Simulation summary

Within DFT (PBEsol), Mg2GeO4 in Fddd is found to have a polycrystalline longitudinal elastic wave velocity vl of 6.924 km/s, a polycrystalline transverse sound velocity of 3.687 km/s and a θD^el of 549.6 K. In the lab, Mg2GeO4 (Pnma) shows a longitudinal speed of sound of 7.4 km/s (polycrystal, 98.3% dense, 293 K, ultrasonic) and a transverse speed of sound of 4.22 km/s (polycrystal, 98.3% dense, 293 K, ultrasonic).

Within HSE06 hybrid DFT, Ti2In in Cmcm is found to have a computed band gap of 0.00 eV.

ZnGa2SeSTe2 in P1 (biaxially strained by -3% in the (100) plane) was studied in DFT-LDA, where its E_strain equals 12.08 meV per atom and its ⟨σ∥⟩ (tension positive) equals -2.649 GPa.

ZnS in P3m1 (biaxially strained by +2.4% in the (0001) plane) was studied in DFT (PBEsol), where its cell volume per atom equals 19.9 Å3/atom. Measurements on unstrained ZnS (16-layer polytype, P63mc) find a volume of 19.78 Å³/atom (diffraction).

Within r2SCAN meta-GGA, ZrTi2Ni3Si3 in P3m1 (biaxially strained by +3% in the (0001) plane) (remark: without LO-TO splitting) is found to have an ω_max(Γ) of 359 1/cm.

Na3InI6 in R-3 was studied in PET-OMAD-S (machine-learned potential), where its GH equals 4.45 GPa, its Hill Young's modulus EH equals 11.94 GPa, its elastic constant C11 equals 15.90 GPa, its elastic constant C12 equals 7.95 GPa, its elastic constant C13 equals 11.43 GPa and its elastic constant C33 equals 23.59 GPa.

Within WC, Zr4PdHg in P4/mmm is found to have a N(E) within ~0.2 eV of EF of 0.828 states/eV per atom.

Within HSE06 hybrid DFT, Sc5SbBi4 in Immm is found to have a formation enthalpy of -0.92 eV per atom.